{"compound": "SiGe", "space_group": "Cm", "method": "CHGNet 0.3.0 (machine-learned potential)", "volume [Å³/atom]": 22}
{"compound": "macedonite (lead titanate)", "experimental value": "volume = 12.63 Å³/atom (diffraction)", "method": "GGA-PBEsol", "volume [Å³/atom]": 13}
{"compound": "LiF", "space_group": "Fm-3m", "system": "-1% uniaxial strain along [001]", "experimental value": "unstrained LiF (Fm-3m): volume = 8.17 Å³/atom (diffraction)", "method": "MACE-MPA-0 (machine-learned potential)", "volume [Å³/atom]": 9}
{"compound": "15R-zinc sulfide", "space_group": "R3m", "experimental value": "volume = 19.85 Å³/atom (15-layer polytype, diffraction)", "method": "Stillinger-Weber (force field)", "volume [Å³/atom]": 20}
{"compound": "Ag2CuIn", "space_group": "P3m1", "method": "rev-vdW-DF2", "volume [Å³/atom]": 18}
{"compound": "ScGaN2", "space_group": "P4/mmm", "method": "GGA-PBEsol", "volume [Å³/atom]": 10}
{"compound": "AlGaInAs3", "space_group": "P3m1", "method": "SevenNet-l3i5 (machine-learned potential)", "volume [Å³/atom]": 26}
{"compound": "Co3ZnSi5", "space_group": "P3m1", "system": "+2.4% biaxial strain in the (0001) plane", "method": "GFN1-xTB (tight binding)", "volume [Å³/atom]": 14}